Calculated properties

Al$_2$PtMo (P4/mmm, #123), -1% (001) biaxial strain
functional: PET-MAD-S 1.6 (machine-learned potential)
lowest q = 0 optical phonon frequency ν$_{opt}$ (minus sign if imaginary): 115.6 cm^-1

MoKCl$_6$ (R$\bar{3}$, #148)
functional: DFT (PBEsol)
bulk modulus K: 10 GPa

LaK$_2$RbBr$_6$ (R3, #146)
functional: DFT (PBEsol)
lowest q = 0 optical phonon frequency ν$_{opt}$ (minus sign if imaginary): 34.42 cm^-1
⟨ε$_∞$⟩: 2.728
long-wavelength refractive index n$_∞$ averaged over polarisation directions: 1.652
linear birefringence (e-ray index minus o-ray index): -0.002

InKC$_2$O$_6$ (R$\bar{3}$, #148)
functional: vdW-DF2
volume: 13.8 Å3/atom

Sn$_2$GePb$_5$ (Cmm2, #35), +3% biaxial strain in (001), no Poisson relaxation
functional: r2SCAN meta-GGA
remark: without LO-TO splitting
ω$_{max}$(Γ): 168 cm^-1

magnesium monosulfide (R3m, #160)
functional: HSE06 hybrid DFT
volume: 22.7 Å3/atom
expt.: MgS (Fm-3m): volume 17.61 Å³/atom (diffraction)

GaLiSiSe$_4$ (I$\bar{4}$, #82)
functional: DFT (PBEsol)
E$_f$: -0.69 eV atom⁻¹

NbPt2 (I4/mmm)
functional: r2SCAN meta-GGA
volume: 16.2 Å3/atom
expt.: NbPt2 (Immm): volume 15.60 Å³/atom (diffraction)